First-principles data

GaSeTeTl (P-6m2) (uniaxial [1-100] strain of -0.75%) was studied in r²SCAN, where its calculated E$_{gap}$ equals 0.00 eV.
AlGa$_{2}$InO$_{6}$ (R3) (uniaxial [0001] strain of -1%) was studied in HSE06@PBE, where its calculated E$_{gap}$ equals 4.07 eV.
Within r²SCAN, ScInN2 (P4/mmm) (+3.6% uniaxial strain along [110]) (remark: without LO-TO splitting) is found to have a highest optical phonon frequency at Γ of 540 1/cm.
Within GGA-PBE, CuFe$_{2}$Sn$_{2}$ (Pmma) is found to have a formation energy of 0.05 eV per atom.
As measured, Mg2SiO4 (Fd-3m) has a highest zone-centre phonon of 834 cm⁻¹ (Raman). Within r2SCAN+D3(BJ), Mg$_{2}$SiO$_{4}$ (magnesium orthosilicate) (P-3m1) (remark: without LO-TO splitting) is found to have a highest optical phonon frequency at Γ of 992 1/cm.
Within GFN1-xTB (tight binding), Ga$_{4}$O$_{8}$Sn (C2/m) is found to have a bulk modulus B$_{0}$ of 108 GPa.
CGePb$_{2}$ (R3m) (+5.4% shear, axes [0001] and [1-100]) was studied in SCAN (remark: doubtful), where its average Fermi velocity equals 8.219 10⁵ m/s.
When PbO2 (P42/mnm) is measured, the volume is 13.88 Å³/atom (diffraction). Within GGA-PBEsol, PbO$_{2}$ (lead dioxide) (P4$_{2}$/mnm) is found to have an atomic volume of 15.6 Å³/atom.
B4PSb3 (Cm) was studied in GGA-PBEsol, where its calculated E$_{gap}$ equals 0.31 eV.
Experimentally, NbZn3 (Pm-3m) has a volume of 15.22 Å³/atom (diffraction). L12 NbZn3 (Pm-3m) was studied in GGA-PBE, where its atomic volume equals 15.4 Å³/atom.
Fe3Co4Ni2Si3 (P-3m1) (+2% biaxial strain in the (0001) plane) was studied in MACE-MPA-0 (machine-learned potential), where its atomic volume equals 11.5 Å³/atom.
Within HSE06@PBE, GeSi$_{2}$ (Cm) ((001) plane strained biaxially by +1.5%, remaining dimensions unchanged) is found to have a calculated E$_{gap}$ of 0.92 eV.
Within GGA-PBE, LaNaO$_{4}$V (I4mm) is found to have a D$_{calc}$ of 5.197 g/cm3, an avg. NN distance r$_{NN}$ of 2.047 Å, a cell parameter a of 3.798 Å and a unit-cell edge length c of 12.26 Å.
Within GGA-PBEsol, Ge$_{2}$Nb$_{3}$Ta$_{3}$ (R32) is found to have a formation energy of -0.26 eV per atom.
B$_{5}$N$_{6}$Sb (P3m1) was studied in r2SCAN+D3(BJ), where its D$_{calc}$ equals 3.320 g/cm3, its avg. NN distance r$_{NN}$ equals 1.583 Å, its cell parameter a equals 2.602 Å, its unit-cell edge length c equals 22.16 Å and its average distance from the Sb site to its 3 nearest neighbors equals 1.985 Å.
Within GLLB-SC, O$_{5}$TaV (P2/m) (at a pressure of 15 GPa) is found to have a calculated lowest direct bandgap of 2.902 eV.
Within GGA-PBEsol, AsMoPRb$_{2}$ (Immm) is found to have an atomic volume of 28.3 Å³/atom.
CrN$_{2}$Zr (P4/mmm) was studied in GGA-PBE, where its near-Fermi-level density of states (DOS, window half-width ≈ 0.2 eV) equals 0.372 states/eV per atom, its average Fermi velocity equals 5.528 10⁵ m/s, its spin polarisation of the electronic states near the Fermi level equals 25.36 % and its largest on-site spin moment equals 2.788 μ_B.
Within MACE-MPA-0 (machine-learned potential), Au$_{3}$Ba$_{2}$O$_{8}$Sb$_{3}$ (R32) is found to have an atomic volume of 16.9 Å³/atom.
When FeBr2 (P-3m1) is measured, the ordered moment is 4.4 μB (hexagonal, for Fe, neutron diffraction). Within GGA-PBE, CdI2-type iron(II) bromide is found to have a near-Fermi-level density of states (DOS, window half-width ≈ 0.2 eV) of 0.872 states/eV per atom, an average Fermi velocity of 1.391 10⁵ m/s, a spin polarisation of the electronic states near the Fermi level of -100 % and a largest on-site spin moment of 3.383 μ_B.
CaMnO$_{6}$SrTi (Pmmm) was studied in RPBE, where its magnetic moment per atom equals 0.30 μB per atom.
Co$_{6}$Ge$_{3}$Si$_{3}$Zr (P-6m2) (at a pressure of 6 GPa) was studied in r²SCAN, where its atomic volume equals 12.0 Å³/atom.
AgInPdTi (F-43m) (at a pressure of 4 GPa) was studied in PET-OMat-S (machine-learned potential) (remark: without LO-TO splitting), where its highest optical phonon frequency at Γ equals 192 1/cm.
V6PtSi (Pm-3) was studied in PET-OMat-S (machine-learned potential), where its bulk modulus B$_{0}$ equals 194 GPa.
Si$_{2}$N$_{2}$O (disilicon dinitride oxide) (Cmc2$_{1}$) (under biaxial strain of -1.5% in the (010) plane) was studied in LDA, where its calculated lowest direct bandgap equals 5.378 eV.
Within GGA-PBE, SnGe3HfSiN8 (Pm) (-0.75% uniaxial strain along [100]) is found to have an elastic strain energy of 0.263 meV/atom and a uniaxial stress (+ tensile, − compressive) of -0.764 GPa.
zinc blende gallium bismuthide (F-43m) (uniaxial [001] strain of -0.8%) was studied in GGA-PBEsol, where its elastic strain energy equals 0.217 meV/atom and its uniaxial stress (+ tensile, − compressive) equals -0.286 GPa.
Within PBEsol0, CuMgHBr2 (P2/m) is found to have a calculated lowest direct bandgap of 4.098 eV.
Within GGA-PBEsol, NiRu (P4/mmm) is found to have a near-Fermi-level density of states (DOS, window half-width ≈ 0.2 eV) of 1.353 states/eV per atom and an average Fermi velocity of 3.715 10⁵ m/s.
rutile-type silica (uniaxial [110] strain of -1.2%) was studied in BKS (force field), where its elastic strain energy equals 2.228 meV/atom and its uniaxial stress (+ tensile, − compressive) equals -7.919 GPa.
Within GGA-PBEsol, Hf3TiB4 (Cmmm) is found to have a near-Fermi-level density of states (DOS, window half-width ≈ 0.2 eV) of 0.537 states/eV per atom.
Within GGA-PBE, O$_{6}$Si$_{2}$Ti (C222) (under biaxial strain of -1.5% in the (001) plane) is found to have a hole eff. mass (directional harmonic avg.) of 1.945 m_0.